[r2SCANh] scheelite-type lead tungstate (I4₁/a): energy of formation = -2.05 eV/atom; vs measured: formation enthalpy = -1121 kJ/mol (298 K, Kubaschewski's thermochemical tables)
[r²SCAN] orthorhombic Pd₃B (Pnma): energy of formation = -0.27 eV/atom
[r²SCAN] orthorhombic CaMgGeO₄ (Pnma): lattice thermal conductivity along a at 300 K by the Boltzmann equation in r2SCAN = 5.09 W/(m K), lattice thermal conductivity along b at 300 K by the Boltzmann equation in r2SCAN = 7.41 W/(m K), lattice thermal conductivity along c at 300 K by the Boltzmann equation in r2SCAN = 7.96 W/(m K), free path beyond which half of the heat is carried at 300 K by the Boltzmann equation in r2SCAN = 44.1 nm, mean lattice thermal conductivity with one isotope of each element at 300 K by the Boltzmann equation in r2SCAN = 6.93 W/(m K), share of the heat-carrying phonons' scattering that is by four-phonon collisions at 300 K by the Boltzmann equation in r2SCAN = 3.2 %
[r2SCAN with the gap of HSE06, with independent particles] orthorhombic LiPr₄IrO₈ (Cmmm): film's extinction coefficient k at 365 nm = 0.12, film's refractive index n at 365 nm = 2.35
[r²SCAN] triclinic Cs₂K₂Cd₃O₅ (010) surface (P1̄): surface energy = 0.32 J/m2
[r2SCAN, at 300 K with vibrations] tetragonal ScCo₂B₂ (I4/mmm): volume at 300 K with vibrations by r2SCAN = 10.23 Å³ per atom
[r2SCAN+rVV10] Bi3OTe3 (P63/m), (10-12) surface: surface energy = 0.36 J/m2
[r²SCAN] monoclinic Sr₂FeAl₃O₈ (P2₁): net moment = 0.00 μB/atom